orthorhombic TaWO4 [Cmmm] / DFT-LDA (remark: doubtful) / mean density of states in a window of roughly ±0.2 eV centred on EF: 0.425 states/eV per atom
PtTe2 [P-3m1] / PBE+D3(BJ) / mass per unit volume: 10.36 g/cm3 / mean nearest-neighbour distance: 2.705 angstrom / lattice constant a: 4.051 angstrom / c lattice constant: 5.078 angstrom / avg. NN distance at the Pt site (6 neighbors): 2.705 angstrom; vs expt.: density 10.16 g/cm³ (moncheite), a = 4.026, c = 5.221 Å (Cd(OH)2 type, 293 K, X-ray powder diffraction)
rhombohedral LaScB2O6 [R-3], [11-20] axis strained uniaxially by +0.75% / SCAN / calculated lowest direct band-gap energy E_dir: 5.315 eV
trigonal TaW3S4Se4 [P3m1], under +1.2% shear between [1-100] and [11-20] / PBE+D3(BJ) / mean density of states in a window of roughly ±0.4 eV centred on EF: 0.194 states/eV per atom / strain-induced change in total energy: 0.696 meV atom⁻¹ / stress in shear: 0.994 GPa
rhombohedral CdCuO2 [R3m], under uniaxial strain of +1% in the [0001] direction, other dimensions fixed / WC / total magnetic moment per atom: 0.0 μB per atom
tetragonal Fe2Co2N [P4/mmm], under 7.5 GPa / DFT (PBE) / mean density of states in a window of roughly ±0.2 eV centred on EF: 0.870 states/eV per atom / highest spin magnetic moment among all atomic sites: 2.148 μB
monoclinic Ga3AlN4 [Cm] / revPBE / average volume per atom: 12 Å³ per atom
In3BAs3Bi [Amm2] / PET-OMat-S (machine-learned potential) / average volume per atom: 25 Å³ per atom
trigonal SnSiC2 [P3m1] / MACE-MPA-0 (machine-learned potential) / Voigt–Reuss–Hill shear modulus: 83.46 GPa / isotropic Young's modulus in the Voigt–Reuss–Hill (VRH) scheme: 213.6 GPa / stiffness matrix element C11: 275.7 GPa / stiffness matrix element C12: 102.5 GPa / stiffness matrix element C13: 87.31 GPa / stiffness matrix element C33: 352.7 GPa
orthorhombic K4MnCu3F12 [Cmmm] / PBE+U / formation energy from the elements: -2.5 eV/atom
rhombohedral Sc4GaN5 [R-3m], lattice fixed to that of Sc4InN5 / DFT (PBEsol) / mean nearest-neighbour distance: 2.245 angstrom / avg. NN distance at the Ga site (6 neighbors): 2.206 angstrom
Sr2MgGe2O7 melilite / HSE06@PBE / calculated lowest direct band-gap energy E_dir: 5.559 eV
SnGe3 [P63mc] / GFN1-xTB (tight binding) / average volume per atom: 26 Å³ per atom
D022 NbAl3 / PW91 / average volume per atom: 16 Å³ per atom
orthorhombic TaWN2 [Amm2], lattice fixed to that of TaNbN2 / vdW-DF-cx / mean density of states in a window of roughly ±0.4 eV centred on EF: 0.393 states/eV per atom
orthorhombic CsAgO [Cmcm] / DFT (PBEsol) / average volume per atom: 29 Å³ per atom; vs expt.: CsAgO (I4/m): volume 27.01 Å³/atom (diffraction)
tetragonal Ta4BC [I422], under +2.25% shear between [001] and [100] / DFT (r2SCAN) / mean nearest-neighbour distance: 2.421 angstrom / shortest center-to-vertex distance in the C coordination polyhedron: 2.421 angstrom / longest C bond length in the first coordination shell: 2.470 angstrom
orthorhombic Si2CGe [Pmn2_1], -2.25% biaxial strain in (001), no Poisson relaxation / GFN1-xTB (tight binding) / calculated band gap: 0.0 eV
rhombohedral In2Al2As3Sb [R3m] / SevenNet-0 (machine-learned potential) (remark: without LO-TO splitting) / highest optical phonon frequency at Γ: 300 cm-1
InGa3B2P6 [P3m1] / HSE06@PBE / calculated band gap: 0.9 eV
cubic CsTlBr3 [Fm-3m] / vdW-DF2 / average volume per atom: 44 Å³ per atom
trigonal CuZnO2 [P3m1] / DFT (PBEsol) / formation energy from the elements: -0.9 eV/atom
trigonal AuLiBrI [P3m1] / PBE+D3 / average volume per atom: 27 Å³ per atom
trigonal Cd2Mg2S3Te [P3m1] / HSEsol / calculated band gap: 1.0 eV